Computed values

VMoB4 [No. 191]; DFT-PBEsol; volume: 8.1 Å³ per atom
Al2Ga2N3P [No. 156], -0.8% equibiaxial strain in (0001); DFT-HSE06; calculated band gap: 0.00 eV
InB2AlN4 [I-4]; DFT-PBEsol; bulk modulus: 248 GPa
CeSH [No. 194]; MVS; net magnetic moment: 0.33 μB per atom
Mo2LaSi2C [No. 123]; DFT-PBEsol; bulk modulus: 180 GPa
Cu2Sr4N [No. 139]; DFT-PBEsol; density of states within about 0.2 eV of the Fermi level: 0.520 states/eV per atom; shear modulus (Hill average): 16.66 GPa; Young's modulus (Hill average): 42.94 GPa; elastic constant C11: 69.82 GPa; elastic constant C12: 10.16 GPa; elastic constant C13: 23.77 GPa
stannite BeCu2SnSe4 [I-42m]; DFT-r2SCAN; volume: 21.5 Å³ per atom
AlRuSc2 [No. 225]; DFT-r2SCAN; density: 5.114 g/cm³; mean distance to the nearest neighbour: 2.843 Å; lattice constant a: 6.566 Å; mean distance from the Al site to its 8 nearest neighbours: 2.843 Å
ordered Cd0.8Hg0.2Te [No. 82]; MS1 (remark: doubtful: it includes the strain energy of another functional's geometry); formation energy: -0.41 eV per atom
cinnabar CdTe; DFT-PBEsol (remark: doubtful: the gap is so narrow that the bands may be crossed or inverted); calculated smallest direct gap: 0.166 eV [measured: CdTe (zinc blende, F-43m): band gap 1.5 eV]
argutite (GeO2), -1% uniaxial strain parallel to [110]; DFT (LDA); static dielectric constant: 13.0 [measured: unstrained GeO2 (P42/mnm): static permittivity 14.5 (single crystal, in the basal plane, infrared reflectance)]
NaKTeBr6 [No. 149], -0.5% uniaxial strain parallel to [11-20]; DFT-r2SCAN (remark: without LO-TO splitting); highest zone-center phonon frequency: 196 cm⁻¹
ScBa2AsO6 [No. 225]; PET-OMat-S (machine-learned potential); shear modulus (Hill average): 93.90 GPa; Young's modulus (Hill average): 231.0 GPa; elastic constant C11: 242.3 GPa; elastic constant C12: 92.86 GPa; elastic constant C44: 109.4 GPa; Poisson's ratio (Hill average): 0.230
InCaGe [No. 12], cell parameters taken from SrInGe; DFT-PBEsol; calculated band gap: 0.00 eV
ordered Mg0.2Cd0.2Zn0.6Te [No. 160]; BLYP; volume: 34.2 Å³ per atom
GeBi4Te7 [No. 164], -1.6% uniaxial strain parallel to [11-20]; r2SCAN+rVV10; energy relative to the unstrained cell: 1.534 meV/atom; uniaxial stress, positive in tension: -0.922 GPa